Calculated properties

Formula & Symmetry & Case & measured & Method & Calculated bandgap [eV] \\
\hline
rock-salt PbSe & Fm-3m & - & band gap 0.26 eV (295 K, optical absorption edge) & HSE03 & 0.6 \\
TaAsP & - & thin (100)-oriented layer, slab thickness of about 12 Å, surface indexed in the ordered cell & - & PBE+rVV10L & 0.0 \\
GaAlSbBi & - & (11-20) film, about 9 Å thick (on the ordered crystal's own axes) & - & PBE+D3(BJ) & 0.6 \\
magnesium metasilicate (MgSiO$_3$) & C2/m & (100)-oriented surface, slab thickness = 20.8 Å & bulk MgSiO3 (enstatite, Pbca): band gap 8.8 eV (300 K, normal-incidence specular reflectance) & PBE & 3.2 \\
(11$\bar{2}$0) MgZnTe$_2$ surface & R3m & slab thickness = 4.4 Å & - & PBEsol & 2.6 \\
rhombohedral germanium(II) selenide & - & - & GeSe (Pnma): band gap 1.2 eV (optical) & HSE06@PBE & 0.6 \\
lithium niobite (LiNbO$_2$) & P6$_3$/mmc & (11$\bar{2}$0)-oriented surface, slab thickness = 7.3 Å & - & HSE06@PBE & 0.9 \\
HfGeZrTiO$_8$ & P2 & - & - & HSE06 & 4.7 \\
Si$_3$Ge$_5$ & P$\bar{4}$3m & - & - & HSE06 & 0.9 \\
Sb$_4$Se$_3$Te$_3$ & C2/m & two-dimensional (2D) nanosheet, 2L & bulk Sb2Se1.5Te1.5 (alloy): optical gap 0.09 eV (optical properties) & HSE06 & 0.5 \\
CdZnBr$_4$ & C2/m & - & - & HSE06@PBE & 3.9 \\
wurtzite CdS & P63mc & (11-20) surface, 6.3 Å film & bulk CdS (P63mc): band gap 2.5 eV & HSE06@PBE & 2.9 \\
(100) beta-GaAlO$_3$ surface & - & slab thickness = 17.9 Å & GaAlO3 (alloy, R-3c): band gap 6.45 eV (film, XPS energy-loss onset) & HSE06@PBE & 4.8 \\
(010) InGaAlP$_3$ surface & Cm & slab thickness = 5.9 Å & - & LDA & 0.6 \\
MgZrRuIn & P4mm & (110) surface, 4.6 Å film & - & optB88-vdW & 0.0 \\
Ga$_4$TeS$_3$Se$_2$ & P1 & - & - & PBEsol & 1.0 \\